Cr₆YGe₆ in P6/mmm, No. 191, +1% uniaxial strain along [0001]
functional: PBEsol
lattice constant a: 5.028 Å
lattice constant c: 8.306 Å
density: 7.639 g/cm³
mean distance to the nearest neighbour: 2.555 Å
shortest distance from Ge to its first shell of neighbours: 2.532 Å
longest distance from Ge to its first shell of neighbours: 3.174 Å
experimental value: unstrained Cr6YGe6 (HfFe6Ge6-type, P6/mmm): a = 5.169, c = 8.279 Å (powder X-ray diffraction)

W₆Nb in C2/m, No. 12, +2% biaxial strain in the (001) plane
functional: PBE
lattice constant a: 18.78 Å
lattice constant b: 4.612 Å
lattice constant c: 2.724 Å
density: 16.92 g/cm³
mean distance to the nearest neighbour: 2.724 Å
shortest distance from Nb to its first shell of neighbours: 2.724 Å